{"compound": "Ag4Tl4S6TeSe", "space_group": "P1", "system": "+2.4% uniaxial strain along [001]", "method": "PBEsol", "first-shell Se bond distance (max.) [angstrom]": 2.682, "mean strain normal to the load axis [%]": -0.901}
{"compound": "SiGe9", "space_group": "I-4m2", "method": "MACE-MPA-0 (machine-learned potential)", "remark": "without LO-TO splitting", "maximum zone-center phonon frequency (no LO-TO splitting) [cm^-1]": 343}
{"compound": "Pt3NiZr4Ge4", "space_group": "Pm", "method": "r2SCAN", "enthalpy of formation [eV/atom]": -1.02}
{"compound": "Pb6SSe3Te2", "space_group": "P3m1", "method": "PBEsol", "enthalpy of formation [eV/atom]": -0.47}
{"compound": "SbB3N4", "space_group": "Amm2", "method": "PBEsol", "enthalpy of formation [eV/atom]": -0.33}
{"compound": "hexagonal LiO", "space_group": "P63/mmc", "system": "-0.75% uniaxial strain along [1-100]", "method": "HSE06", "remark": "doubtful", "directionally averaged hole effective mass (harmonic mean) [m_0]": 2.865}
{"compound": "ZrNbTa2Ge2", "space_group": "P4mm", "method": "r2SCAN", "volume [A^3/atom]": 17.9}
{"compound": "SrLa2Cu3Ag3", "space_group": "P-62m", "method": "r2SCAN", "lattice parameter along the a axis [angstrom]": 7.850, "lattice parameter c [angstrom]": 3.928, "density ρ [g/cm3]": 6.968, "average nearest-neighbor distance [angstrom]": 2.811, "d_min(La–first shell) [angstrom]": 3.252, "first-shell La bond distance (max.) [angstrom]": 3.281}
{"compound": "Mn4Co2GaSi", "space_group": "P-4m2", "system": "+2.4% biaxial strain in the (001) plane", "method": "PBEsol", "remark": "doubtful", "lattice parameter along the a axis [angstrom]": 4.045, "lattice parameter c [angstrom]": 5.490, "density ρ [g/cm3]": 8.048, "average nearest-neighbor distance [angstrom]": 2.434, "d_min(Ga–first shell) [angstrom]": 2.463, "first-shell Ga bond distance (max.) [angstrom]": 2.466}
{"compound": "rock-salt ScSe", "space_group": "Fm-3m", "system": "-3% biaxial strain in the (111) plane", "experimental value": "unstrained ScSe (Fm-3m): volume 20.09 Å³/atom (diffraction)", "method": "r2SCAN", "volume [A^3/atom]": 19.9}
{"compound": "La2BaSe3", "space_group": "P-3m1", "method": "r2SCAN", "remark": "without LO-TO splitting", "maximum zone-center phonon frequency (no LO-TO splitting) [cm^-1]": 178}
{"compound": "TaNbN2", "space_group": "Pm", "system": "Pm order with 33% unlike pairs", "method": "PBEsol", "volume [A^3/atom]": 11.2}
{"compound": "FeTe", "space_group": "P63/mmc", "method": "r2SCAN", "enthalpy of formation [eV/atom]": 0.09}
{"compound": "stannite-type CdCu2SiTe4", "method": "PBEsol", "remark": "doubtful", "average electron effective mass [m_0]": 0.05}
{"compound": "NaRhSe2", "space_group": "R-3m", "method": "TASK", "directionally averaged hole effective mass (harmonic mean) [m_0]": 1.336}
{"compound": "Pt2WSe3Te3", "space_group": "Cm", "system": "at 4 GPa", "method": "HSE06", "mean density of states in a window of roughly ±0.2 eV centred on E_F [states/eV per atom]": 0.494}